DFT results

ordered Ge<sub>0.25</sub>Si<sub>0.75</sub>O<sub>2</sub> (C2/m) was studied in DFT (PBEsol), where its calculated lowest direct band-gap energy E<sub>dir</sub> equals 3.507 eV. WMo<sub>3</sub>S<sub>7</sub>Te (P3m1) was studied in DFT (r2SCAN), where its calculated lowest direct band-gap energy E<sub>dir</sub> equals 1.225 eV. ordered In<sub>0.5</sub>Al<sub>0.5</sub>N (R3m) (pressure: 8 GPa) was studied in revPBE, where its calculated lowest direct band-gap energy E<sub>dir</sub> equals 1.018 eV. Measurements on In0.5Al0.5N (alloy, wurtzite, P63mc) find an optical gap of 2.56 eV (film, sputtered on sapphire, degenerate n-type 10^20-10^21 cm-3, Burstein-Moss shifted). ScInN2 (I41/amd) was studied in DFT (PBE), where its calculated lowest direct band-gap energy E<sub>dir</sub> equals 1.810 eV. Within DFT-LDA, rhombohedral LaAlO3 (R-3c) (+2% biaxial strain in the (0001) plane, other dimensions held) is found to have a calculated lowest direct band-gap energy E<sub>dir</sub> of 4.015 eV. Measurements on unstrained LaAlO3 (R-3c) find a band gap of 5.6 eV (single crystal, optical measurement). Ba<sub>2</sub>TiZrO<sub>6</sub> (P4/mmm) (pressure: 4.5 GPa) was studied in DFT (PBEsol), where its calculated lowest direct band-gap energy E<sub>dir</sub> equals 2.017 eV. Within optB88-vdW, ordered Ge<sub>0.125</sub>Si<sub>0.875</sub> (Pm) is found to have a calculated lowest direct band-gap energy E<sub>dir</sub> of 0.526 eV. Ca<sub>2</sub>TiSiO<sub>6</sub> (P4/mmm) (+0.5% strain applied along the [110] axis) was studied in DFT (PBE), where its calculated lowest direct band-gap energy E<sub>dir</sub> equals 2.455 eV. Within TASK, Cd<sub>6</sub>S<sub>3</sub>Se<sub>2</sub>Te (P3m1) (under biaxial strain of +1.5% in the (0001) plane, other dimensions fixed) is found to have a calculated lowest direct band-gap energy E<sub>dir</sub> of 1.186 eV. Within rVV10, SnPBr (P3m1) is found to have a calculated lowest direct band-gap energy E<sub>dir</sub> of 0.936 eV. Within PW91, AlBN<sub>2</sub> (R3m) is found to have a calculated lowest direct band-gap energy E<sub>dir</sub> of 4.076 eV. TiZr<sub>2</sub>O<sub>6</sub> (Immm) was studied in hybrid DFT (HSE06), where its calculated lowest direct band-gap energy E<sub>dir</sub> equals 3.328 eV. Within LDA+U, CdZnSSe (P3m1) is found to have a calculated lowest direct band-gap energy E<sub>dir</sub> of 0.467 eV. Measurements on Cd0.5Zn0.5S0.5Se0.5 (wurtzite, P63mc) find a band gap of 2.45 eV (film, 300 K, optical transmission). Within HSE06@PBE, B4 MgO (-0.8% strain applied along the [11-20] axis) is found to have a calculated lowest direct band-gap energy E<sub>dir</sub> of 5.111 eV. As measured, unstrained MgO (Fm-3m) has a band gap of 7.6 eV. Within DFT-LDA, Ge<sub>2</sub>SiN<sub>4</sub> (Imma) is found to have a calculated lowest direct band-gap energy E<sub>dir</sub> of 2.244 eV. Ba<sub>3</sub>ZrSn<sub>2</sub>O<sub>9</sub> (P4/mmm) was studied in HSE06@PBE, where its calculated lowest direct band-gap energy E<sub>dir</sub> equals 3.554 eV. PbGe<sub>3</sub>Si<sub>2</sub>N<sub>8</sub> (C2) was studied in HSE06@PBE, where its calculated lowest direct band-gap energy E<sub>dir</sub> equals 2.784 eV. K<sub>4</sub>Li<sub>2</sub>AsP (Amm2) (ε<sub>biax</sub> = -1.5% in the (001) plane) was studied in HSE06@PBE, where its calculated lowest direct band-gap energy E<sub>dir</sub> equals 1.694 eV. 4H-SiC (+2.4% strain along [1-100], no Poisson relaxation) was studied in GW (G0W0@PBE), where its calculated lowest direct band-gap energy E<sub>dir</sub> equals 4.189 eV. As measured, unstrained SiC (3C, F-43m) has a smallest direct gap of 6.0 eV (298 K). ordered Cd<sub>0.5</sub>Zn<sub>0.5</sub>Se (P6<sub>3</sub>mc) (ε<sub>biax</sub> = -1.5% in the (0001) plane) was studied in HSE06@PBE, where its calculated lowest direct band-gap energy E<sub>dir</sub> equals 1.587 eV. Measurements on unstrained Cd0.5Zn0.5Se (alloy, F-43m) find a band gap of 2.1 eV (experimental value quoted from Adachi's 2009 compilation). ZrSi<sub>2</sub>N<sub>4</sub> (Pm) was studied in PBE0@PBE, where its calculated lowest direct band-gap energy E<sub>dir</sub> equals 4.295 eV. ScAlO<sub>3</sub> (R3c) (+2% strain along [1-100], no Poisson relaxation) was studied in DFT (PBE), where its calculated lowest direct band-gap energy E<sub>dir</sub> equals 4.723 eV. Within DFT (PBEsol), ordered Ga<sub>0.8</sub>In<sub>0.2</sub>N (R-3m) (under biaxial strain of +1% in the (0001) plane, other dimensions fixed) is found to have a calculated lowest direct band-gap energy E<sub>dir</sub> of 0.792 eV. In experiments on Ga0.8In0.2N (alloy, P63mc), the band gap is 2.66 eV (film, 45 nm, band-edge photoluminescence peak). Within HSE06@PBE, ZnSiO<sub>3</sub> (C2/m) (+3% strain along [010], no Poisson relaxation) is found to have a calculated lowest direct band-gap energy E<sub>dir</sub> of 4.440 eV.